Simulation summary

When CuAgHgSiS4 (I-4) is calculated with DFT-HSE06, the volume is 21 Å³/atom.
We ran r2SCAN-L on NaBrF (I4/mmm, #139) and found that its volume is 19 Å³/atom.
When Pt3Ag5 (R-3m) is calculated with PET-MAD-S 1.6 (machine-learned potential), the volume is 16 Å³/atom.
We ran DFT (LDA) on CdZnGeSe4 (I-4, #82) and found that its volume is 24 Å³/atom.
We ran DFT-PBEsol on Bi2RuScO6 (P4/mmm) and found that its volume is 13 Å³/atom.
When CuNb2Sb3 (P-4m2, #115) is calculated with DFT-HSE06, the volume is 20 Å³/atom.
We ran MACE-MPA-0 (machine-learned potential) on Nb6FeSb2 (P-62m) and found that its volume is 18 Å³/atom.
We ran DFT-PBEsol on CaLaMn4As4 (P4/mmm, #123) and found that its volume is 17 Å³/atom.
When Ba3RuFe2O9 (P-3m1) is calculated with DFT-PBEsol, the volume is 12 Å³/atom.
We ran DFT-HSE06 on TaNb3B4 (Pm-3m, #221) (under uniaxial strain of -0.8% in the [110] direction) and found that its volume is 12 Å³/atom.
We ran rev-vdW-DF2 on Sn2S3Se (C2/m, #12) (ε_biax = -1% in the (001) plane) and found that its volume is 24 Å³/atom.
When Zn7Al (Fm-3m, #225) is calculated with DFT-HSE06, the volume is 16 Å³/atom.
When YCo2Si2 (I4/mmm, #139) is calculated with DFT-r2SCAN, the volume is 14 Å³/atom.
When CuGaSb (I4mm, #107) is calculated with rVV10, the volume is 20 Å³/atom.
When Tl3SbBr6 (Fm-3m, #225) is calculated with revTPSS, the volume is 40 Å³/atom.
When UNi5 (F-43m) (+1.5% biaxial strain in the (111) plane) is calculated with LDA+SOC, the volume is 12 Å³/atom.
When InGaB2N4 (I-42m, #121) is calculated with DFT-PBEsol, the volume is 9 Å³/atom.
We ran DFT-PBEsol on SiSn (P3m1, #156) and found that its volume is 27 Å³/atom.
When Sc4Sb2PS (P4/mmm, #123) is calculated with DFT-HSE06, the volume is 22 Å³/atom.
Experimentally, SrRuO3 (Pnma) at ambient pressure has a volume of 12.08 Å³/atom (diffraction). When SrRuO3 (P63mc, #186) (5 GPa) is calculated with MACE-MPA-0 (machine-learned potential), the volume is 13 Å³/atom.
Experiment gives NiCO3 (R-3c) a volume of 9.05 Å³/atom (diffraction). We ran DFT-PBEsol on NiCO3 (R-3c, #167) (remark: not the ground state) and found that its volume is 9 Å³/atom.
We ran DFT (LDA) on PdNi2Cu2In (P3m1, #156) and found that its volume is 12 Å³/atom.
We ran DFT-r2SCAN on Ta4IrCu3 (Pmmm, #47) (under uniaxial strain of +0.75% in the [010] direction) and found that its volume is 15 Å³/atom.
We ran r2SCAN+D3(BJ) on Hf2ZrSe4Te2 (Cm, #8) (4 GPa) and found that its volume is 25 Å³/atom.
We ran MACE-MPA-0 (machine-learned potential) on WCo3Ni4 (I4/mmm, #139) and found that its volume is 11 Å³/atom.
When TaO2 (I41/a) is measured, the volume is 11.31 Å³/atom (diffraction). We ran DFT-PBEsol on rutile-type TaO2 and found that its volume is 12 Å³/atom.
We ran GAM on AgInGeSe4 (I-4, #82) and found that its volume is 30 Å³/atom.
When Ti2TaC (P63/mmc, #194) (15 GPa) is calculated with HSE03, the volume is 13 Å³/atom.
When KNiO6I (P312, #149) (under uniaxial strain of -1.2% in the [0001] direction) is calculated with DFT (LDA), the volume is 14 Å³/atom.
We ran DFT-PBEsol on Cs2AuH5 (I4mm, #107) and found that its volume is 22 Å³/atom.
When C5H3Cl2HgI2As (C2/c) is calculated with DFT (LDA), the volume is 19 Å³/atom.
We ran SevenNet-0 (machine-learned potential) on Cu2ZnSnO4 (P-1) (P-1 order) and found that its volume is 13 Å³/atom.